Simulation summary

## SmYCo (Immm), -0.5% biaxial strain in the (100) plane
DFT (PBEsol) results
remark: doubtful
calculated band gap: 0.0 eV

## BaSnF6 (Fm-3m), (111)-plane biaxial strain: -1.6%
B3LYP results
calculated band gap: 8.3 eV

## Nb2Mo2CN3 (P3m1), at 4.5 GPa
DFT-LDA results
calculated band gap: 0.0 eV

## CdHg2Zn2Te5 (R3m)
HLE16 results
calculated band gap: 0.7 eV

## ZrSeS (P-4m2), +0.5% uniaxial strain along [100]
HSE06 hybrid DFT results
calculated band gap: 0.8 eV
experiment: unstrained ZrSeS (alloy, P-3m1): band gap 1.32 eV (optical absorption)

## Cs<sub>2</sub>Te<sub>3</sub> (Cmc2<sub>1</sub>), -2% uniaxial strain along [100]
HSE06@PBE results
calculated band gap: 1.1 eV

## Sc<sub>5</sub>Zn<sub>4</sub>Al (P4/mmm)
r2SCAN+SOC results
calculated band gap: 0.0 eV

## Cu<sub>5</sub>CoPd<sub>3</sub>Pt (Pmm2)
HSE06 hybrid DFT results
calculated band gap: 0.0 eV

## CoRuCu10 (Cm), Imm2 order
HSEsol results
calculated band gap: 0.0 eV

## CaTiNb<sub>2</sub>O<sub>8</sub> (I-4m2)
HSE06 hybrid DFT results
calculated band gap: 3.4 eV

## YIrAgAl<sub>5</sub> (C2/m), +2% uniaxial strain along [010], other dimensions held
r2SCAN+D3(BJ) results
calculated band gap: 0.0 eV

## Sc<sub>6</sub>Bi<sub>2</sub>SbTe<sub>3</sub> (C2/m), -3% biaxial strain in the (001) plane
r2SCAN meta-GGA results
calculated band gap: 0.0 eV

## Y2Ni4In3 (P-3m1)
HLE17 results
calculated band gap: 0.0 eV

## Ni<sub>3</sub>In<sub>2</sub> (P-3m1), on the lattice of Ag3In2
MS0 results
calculated band gap: 0.0 eV

## PuB<sub>12</sub> (Fm-3m), +1% uniaxial strain along [001]
HSE12s results
calculated band gap: 0.0 eV

## Tl<sub>4</sub>Bi<sub>3</sub>Sb (I4/mmm)
HSE06 hybrid DFT results
calculated band gap: 0.0 eV

## SrLa<sub>2</sub>Cu<sub>3</sub>Ag<sub>3</sub> (P-62m), -1.6% uniaxial strain along [11-20]
r2SCAN meta-GGA results
calculated band gap: 0.0 eV

## Pb<sub>3</sub>Si<sub>3</sub>N<sub>8</sub> (P-6)
r2SCAN0 results
calculated band gap: 2.0 eV

## RbMg<sub>4</sub>Bi<sub>3</sub> (P4/mmm)
DFT (PBEsol) results
calculated band gap: 0.4 eV

## 1T-ZrSe<sub>2</sub>, at 0.5 GPa
r2SCAN+D3(BJ)+SOC results
calculated band gap: 0.4 eV
experiment: ZrSe2 (C6 (CdI2 type), P-3m1) at ambient pressure: optical gap 1.2 eV (298 K)

## LaCuN<sub>3</sub> (R-3m)
r2SCAN meta-GGA results
calculated band gap: 0.0 eV

## gurimite (Ba<sub>3</sub>V<sub>2</sub>O<sub>8</sub>), +1% biaxial strain in the (0001) plane
GLLB-SC results
calculated band gap: 5.9 eV
experiment: unstrained Ba3V2O8 (R-3m): optical gap 3.57 eV (powder, diffuse reflectance edge)

## Rb<sub>3</sub>CrH<sub>6</sub> (Fm-3m)
PBEsol+SOC results
calculated band gap: 1.8 eV

## PtAgRu<sub>6</sub> (P2/m)
HSE06 hybrid DFT results
calculated band gap: 0.0 eV

## Al<sub>2</sub>SbAs (R-3m)
PBE0 results
calculated band gap: 1.2 eV

## Ag<sub>6</sub>SnSO<sub>8</sub> (I4<sub>1</sub>/amd), +2% biaxial strain in the (110) plane
HSE06 hybrid DFT results
calculated band gap: 0.6 eV

## Al<sub>2</sub>W<sub>2</sub>O<sub>7</sub> (C2/m), at 10 GPa
optB88-vdW results
calculated band gap: 0.0 eV

## CdZrO<sub>3</sub> (R-3), on the lattice of NiZrO3
HSE06 hybrid DFT results
calculated band gap: 5.5 eV

## Ba<sub>2</sub>MnB<sub>2</sub>O<sub>6</sub> (C2/m), spins ferromagnetic
HSE06 hybrid DFT results
calculated band gap: 4.7 eV

## Ba<sub>3</sub>Cu<sub>2</sub>P<sub>4</sub> (C2/m), on the lattice of Ba3Ag2P4
HSE06 hybrid DFT results
calculated band gap: 0.0 eV

## Ca<sub>4</sub>Se<sub>3</sub> (R-3m), +1.5% biaxial strain in the (11-20) plane, other dimensions held
DFT (PBEsol) results
calculated band gap: 0.0 eV

## Cd<sub>4</sub>La<sub>3</sub>GdPd<sub>8</sub> (R-3m)
LDA (VWN) results
calculated band gap: 0.0 eV